| Crystal | Symmetry | Case | expt. | Method | Result |
|---|---|---|---|---|---|
| Al8Se5S3 | Pm | - | - | PET-OMat-S+D3(BJ) (machine-learned potential) | B_0 30 GPa |
| Ga2PCl | R-3m | - | - | DFT (LDA) | N(E) within ~0.2 eV of E_F 0.343 states/eV per atom |
| Fe2Co2Ni | C2/m | - | - | EAM (force field) | atomic volume 11 A^3/atom |
| beta-MgCl2 | P-3m1 | (0001) in-plane biaxial strain of +0.5% | unstrained MgCl2 (P-3m1): volume 22.68 Å³/atom (diffraction) | rVV10 | atomic volume 22 A^3/atom |